{"compound": "V2GaS4", "space_group": "I41/amd", "system": "+1% uniaxial strain along [110]", "method": "r2SCAN", "density of states within about 0.4 eV of the Fermi level [states/eV per atom]": 0.436, "largest spin moment on one atom [μB]": 2.063, "energy relative to the unstrained cell [meV/atom]": 0.602, "uniaxial stress, positive in tension [GPa]": 0.960}
{"compound": "U4ReOsAl6", "space_group": "No. 164", "system": "uniaxial [0001] strain of +3%", "method": "r2SCAN", "density of states within about 0.4 eV of the Fermi level [states/eV per atom]": 0.866, "spin polarisation near the Fermi level [%]": 59.90, "largest spin moment on one atom [μB]": 2.386}
{"compound": "Pb2HfNbO6", "space_group": "P4/mmm", "system": "P4/mmm order with 33% unlike pairs", "method": "HSE06", "density of states within about 0.4 eV of the Fermi level [states/eV per atom]": 0.306}
{"compound": "BaCa2Ag3O6", "space_group": "No. 12", "method": "PBEsol", "density of states within about 0.4 eV of the Fermi level [states/eV per atom]": 0.168}
{"compound": "Ir6Al5Si", "space_group": "No. 65", "method": "PBEsol", "density of states within about 0.4 eV of the Fermi level [states/eV per atom]": 0.473}
{"compound": "Nb3Mn5Co3Ga", "space_group": "No. 156", "method": "HSE06", "density of states within about 0.4 eV of the Fermi level [states/eV per atom]": 0.665}
{"compound": "BaZnGa2Ge", "space_group": "C2", "method": "optB88-vdW", "density of states within about 0.4 eV of the Fermi level [states/eV per atom]": 0.309}
{"compound": "La12PdAuIn4", "space_group": "No. 189", "method": "BEEF-vdW", "density of states within about 0.4 eV of the Fermi level [states/eV per atom]": 1.437}
{"compound": "PdCuIn", "space_group": "No. 187", "method": "r2SCAN+rVV10", "density of states within about 0.4 eV of the Fermi level [states/eV per atom]": 0.321}
{"compound": "Nb2NiAl3", "space_group": "No. 194", "system": "under biaxial strain of +1.2% in the (10-10) plane", "method": "PBEsol", "density of states within about 0.4 eV of the Fermi level [states/eV per atom]": 0.507, "energy relative to the unstrained cell [meV/atom]": 4.525, "mean in-plane stress, positive in tension [GPa]": 4.227}
{"compound": "La8As2Sb2SeS3", "space_group": "C2/m", "method": "SG4", "density of states within about 0.4 eV of the Fermi level [states/eV per atom]": 0.439}
{"compound": "Nb3MnO6", "space_group": "P6322", "method": "r2SCAN", "density of states within about 0.4 eV of the Fermi level [states/eV per atom]": 0.329, "spin polarisation near the Fermi level [%]": 53.51, "largest spin moment on one atom [μB]": 4.401}
{"compound": "ordered In1.25Al0.75NSb", "space_group": "No. 160", "method": "r2SCAN", "density of states within about 0.4 eV of the Fermi level [states/eV per atom]": 0.305}
{"compound": "Ru6CuRhAl16", "space_group": "No. 12", "system": "under biaxial strain of +3% in the (001) plane, other dimensions fixed", "method": "BEEF-vdW", "density of states within about 0.4 eV of the Fermi level [states/eV per atom]": 0.288}
{"compound": "Nb3VSi2Sn2", "space_group": "No. 187", "method": "HSEsol", "remark": "doubtful", "density of states within about 0.4 eV of the Fermi level [states/eV per atom]": 0.295}
{"compound": "Cu2SiSe3", "space_group": "No. 8", "method": "AM05", "density of states within about 0.4 eV of the Fermi level [states/eV per atom]": 0.137}
{"compound": "ordered ReSnS3.5Se0.5", "space_group": "No. 156", "method": "LDA (VWN)", "density of states within about 0.4 eV of the Fermi level [states/eV per atom]": 0.552, "spin polarisation near the Fermi level [%]": 14.06, "largest spin moment on one atom [μB]": 0.608}
{"compound": "CoNiAgSb4", "space_group": "No. 12", "system": "under biaxial strain of +0.5% in the (010) plane", "method": "PBEsol", "density of states within about 0.4 eV of the Fermi level [states/eV per atom]": 0.540, "energy relative to the unstrained cell [meV/atom]": 0.316, "mean in-plane stress, positive in tension [GPa]": 0.483}
{"compound": "TaWMo2S8", "space_group": "No. 8", "system": "under biaxial strain of -2.4% in the (100) plane", "method": "r2SCAN+D3(BJ)", "density of states within about 0.4 eV of the Fermi level [states/eV per atom]": 0.267, "energy relative to the unstrained cell [meV/atom]": 19.97, "mean in-plane stress, positive in tension [GPa]": -7.466}
{"compound": "CeSb5", "space_group": "No. 12", "method": "HSE06", "density of states within about 0.4 eV of the Fermi level [states/eV per atom]": 0.614}
{"compound": "Pd2Pt7AuAg", "space_group": "No. 8", "method": "WC", "density of states within about 0.4 eV of the Fermi level [states/eV per atom]": 1.322}
{"compound": "ordered Ta0.25Nb0.75C", "space_group": "No. 11", "system": "at a pressure of 3 GPa", "method": "r2SCAN", "density of states within about 0.4 eV of the Fermi level [states/eV per atom]": 0.340}
{"compound": "InSb4Al2N7", "space_group": "R3m", "method": "MS1", "density of states within about 0.4 eV of the Fermi level [states/eV per atom]": 0.263}
{"compound": "YMn2Co2", "space_group": "No. 139", "method": "r2SCAN", "remark": "doubtful", "density of states within about 0.4 eV of the Fermi level [states/eV per atom]": 0.586, "largest spin moment on one atom [μB]": 3.436}
{"compound": "TiNbCo2Cu", "space_group": "Cmmm", "method": "r2SCAN", "density of states within about 0.4 eV of the Fermi level [states/eV per atom]": 0.791, "energy relative to the Pmc21 order [meV/atom]": 5.284}
{"compound": "Yb3Ag2HgGe3", "space_group": "No. 8", "method": "r2SCAN", "remark": "doubtful: the average over energy may be far from the value at the Fermi level itself, and can even change the other way", "density of states within about 0.4 eV of the Fermi level [states/eV per atom]": 4.456}
{"compound": "beta-tin Si", "space_group": "No. 141", "method": "HSE12", "density of states within about 0.4 eV of the Fermi level [states/eV per atom]": 0.276, "energy relative to the P6/mmm structure [meV/atom]": -25.20}
{"compound": "ReNiSn", "space_group": "No. 215", "method": "r2SCAN", "density of states within about 0.4 eV of the Fermi level [states/eV per atom]": 0.787, "spin polarisation near the Fermi level [%]": 4.51, "largest spin moment on one atom [μB]": 1.070, "energy relative to the F-43m order [meV/atom]": 22.72}
{"compound": "HfTi3SiC2", "space_group": "No. 63", "method": "vdW-DF3-opt2", "density of states within about 0.4 eV of the Fermi level [states/eV per atom]": 0.482}
{"compound": "TiNb11", "space_group": "Cmmm", "system": "-3% uniaxial strain along [100], other dimensions held", "method": "HSE06", "density of states within about 0.4 eV of the Fermi level [states/eV per atom]": 1.141}
{"compound": "PtMn", "space_group": "P4/mmm", "method": "LAK", "remark": "doubtful: it relaxed to a cell whose proportions differ from the given one's by over 8%", "density of states within about 0.4 eV of the Fermi level [states/eV per atom]": 0.296, "largest spin moment on one atom [μB]": 4.125, "lab value": "ordered moment = 4.3 μB (powder, for Mn, 295 K, neutron diffraction)"}
{"compound": "Mg8Pt4Pd2ZnCu", "space_group": "No. 10", "method": "LDA", "density of states within about 0.4 eV of the Fermi level [states/eV per atom]": 0.340}